{"formula": "Li₂Al₂SiTe₆", "sg": "Cc", "xc": "r2SCANh", "volume [Å³ per atom]": 31.3}
{"formula": "V6SeS11", "sg": "Pm", "xc": "r2SCAN+rVV10", "volume [Å³ per atom]": 17.9}
{"formula": "CaIrP", "sg": "P2₁3", "xc": "r2SCAN", "volume [Å³ per atom]": 19.7}
{"formula": "NaEuTa2O6", "sg": "Fm-3m", "xc": "r2SCAN", "volume [Å³ per atom]": 12.7}
{"formula": "AgCu₂NiS₄", "sg": "I-42m", "xc": "r2SCAN", "volume [Å³ per atom]": 18.2}
{"formula": "alpha-AlF₃", "xc": "PBE", "volume [Å³ per atom]": 11.7, "expt.": "volume 10.92 Å³/atom (diffraction)"}
{"formula": "TiVIn2", "sg": "P4/mmm", "xc": "r2SCAN", "volume [Å³ per atom]": 18.7}
{"formula": "Ca(IO3)2", "sg": "P-3", "xc": "r2SCAN+rVV10", "volume [Å³ per atom]": 14.6, "expt.": "Ca(IO3)2 (P21/c): volume 15.66 Å³/atom (diffraction)"}
{"formula": "RbNiO2", "sg": "C2/m", "xc": "r2SCAN+rVV10", "volume [Å³ per atom]": 18.8}
{"formula": "BaNi₅InP₂", "sg": "P4/mmm", "xc": "r2SCAN", "volume [Å³ per atom]": 15.8}
{"formula": "Zr3N3SF", "sg": "Cmcm", "xc": "r2SCAN", "volume [Å³ per atom]": 15.2}
{"formula": "CuNI", "sg": "Pnnm", "xc": "r2SCAN", "volume [Å³ per atom]": 24.9}
{"formula": "SiO₂", "sg": "Cc", "xc": "r2SCAN", "volume [Å³ per atom]": 15.0, "expt.": "volume 14.65 Å³/atom (diffraction)"}
{"formula": "Ca₂BiH", "sg": "P4/nmm", "xc": "r2SCAN+rVV10", "volume [Å³ per atom]": 23.4}
{"formula": "LuIn₃", "sg": "Pm-3m", "xc": "r2SCAN", "volume [Å³ per atom]": 23.7, "expt.": "volume 23.59 Å³/atom (diffraction)"}
{"formula": "La₃Ni₃SiP₂", "sg": "Cmcm", "xc": "PBE", "volume [Å³ per atom]": 19.8}